Ba2LaTaO6 in R-3
functional: DFT (PBE)
calculated VBM–CBM gap: 3.60 eV

ordered YIn0.5Ga0.5O3 in P-6m2, +1% biaxial strain in the (0001) plane
functional: HSE06@PBE
calculated VBM–CBM gap: 3.88 eV

La5ScO9 in R3
functional: HSE06 hybrid DFT
calculated VBM–CBM gap: 5.33 eV

LiGaHf2O6 in Pmm2
functional: HSE06@PBE
calculated VBM–CBM gap: 3.08 eV

ordered Hf0.5Ti0.5Ge in Cmmm
functional: vdW-DF-C09
calculated VBM–CBM gap: 0.00 eV

tetragonal perovskite lead titanate, -0.75% uniaxial strain along [110]
functional: GW (G0W0@PBE)
calculated VBM–CBM gap: 3.80 eV

Be3CdO4 in Amm2
functional: HSEsol
calculated VBM–CBM gap: 3.73 eV

ordered Mg0.2Zn0.8O in Imm2, +2.4% uniaxial strain along [010]
functional: DFT (PBEsol)
calculated VBM–CBM gap: 1.00 eV
lab value: Mg0.2Zn0.8O (wurtzite, P63mc): band gap 3.58 eV (film, 300 K, UV-Vis transmittance and reflectance)

ordered Mg0.5Zn0.5O in R3m, -1.2% uniaxial strain along [11-20]
functional: GLLB-SC
calculated VBM–CBM gap: 3.74 eV
lab value: Mg0.5Zn0.5O (alloy, P63mc): band gap 4.5 eV (film)

MgZn2S3 in Imm2
functional: HSE06@PBE
calculated VBM–CBM gap: 3.69 eV

CdBrI in P3m1
functional: rev-vdW-DF2
calculated VBM–CBM gap: 1.96 eV

tungsten disulfide in P63/mmc, +1.5% uniaxial strain along [1-100]
functional: GW (G0W0@PBE)
calculated VBM–CBM gap: 1.34 eV
lab value: WS2 (layered van der Waals crystal, P63/mmc): band gap 1.4 eV (300 K, ionic liquid-gated ambipolar transistor transfer curves)

VZr4Ti3Si8 in Pm
functional: DFT (PBE)
calculated VBM–CBM gap: 0.00 eV

matlockite-type SrFI
functional: B3LYP
calculated VBM–CBM gap: 5.94 eV

Ga3Y2Sb5 in Imm2
functional: r2SCAN meta-GGA
calculated VBM–CBM gap: 0.00 eV

PtPdNi2Si4 in Pm, +1.6% biaxial strain in the (001) plane
functional: DFT (PBEsol)
calculated VBM–CBM gap: 0.00 eV

bismuth in P4/nmm
functional: DFT (PBEsol)
calculated VBM–CBM gap: 0.00 eV
lab value: Bi (phase not stated): band gap 0.8 eV (monolayer, planar honeycomb bonded to SiC(0001), topologically nontrivial gap)

zinc-blende HfC in F-43m
functional: DFT (PBE)
calculated VBM–CBM gap: 0.24 eV

ordered In0.5Al0.25Ga0.25N in Cm, +0.5% biaxial strain in the (100) plane
functional: HSE06@PBE
calculated VBM–CBM gap: 1.84 eV

Ga2B2N3As in Pmm2
functional: PBE0
calculated VBM–CBM gap: 2.39 eV

ZrPb in Pnma
functional: DFT-LDA
calculated VBM–CBM gap: 0.00 eV

Si3CO8 in C2
functional: DFT (PBEsol)
calculated VBM–CBM gap: 5.81 eV

zinc-blende GaP in F-43m
functional: GW (G0W0@PBE)
calculated VBM–CBM gap: 2.10 eV
lab value: band gap 2.26 eV (zinc blende, indirect)

HfNbO4 in R-3m
functional: SCAN
calculated VBM–CBM gap: 0.00 eV

stishovite (SiO2) in P42/mnm
functional: PBE+D3
calculated VBM–CBM gap: 5.42 eV
lab value: optical gap 8.75 eV (single crystal, 290 K, optical absorption threshold)

tin telluride, ultrathin sheet, +0.75% uniaxial strain in its plane, at right angles to a shortest lattice vector
functional: HSE06@PBE
remark: doubtful: the k-points may have missed a band edge, or a crossing of bands
calculated VBM–CBM gap: 0.82 eV

alumina in R3m, +1.5% biaxial strain in the (0001) plane
functional: HSE06@PBE
calculated VBM–CBM gap: 5.76 eV
lab value: unstrained Al2O3 (hR10, R-3c): band gap 8.7 eV (ceramic, >99% purity)

Li4TeSeO8 in Amm2, -3% biaxial strain in the (001) plane
functional: HSE06@PBE
calculated VBM–CBM gap: 4.27 eV

ordered Ga0.75Al0.25As in P3m1
functional: HSE06@PBE
calculated VBM–CBM gap: 1.11 eV
lab value: Ga0.75Al0.25As (alloy, F-43m): band gap 1.81 eV (film, 300 K, direct, reflectivity)

ordered Sn0.25Ge0.75Se, ultrathin sheet, -0.8% biaxial strain in its plane
functional: HSE06@PBE
calculated VBM–CBM gap: 1.33 eV

α-Si3N4 in P31c
functional: DFT (PBE)
calculated VBM–CBM gap: 4.66 eV
lab value: optical gap 5.6 eV (powder, diffuse reflectance edge)

InGa3AlAs5 in C2, C2 order with 50% unlike pairs
functional: HSEsol
calculated VBM–CBM gap: 1.24 eV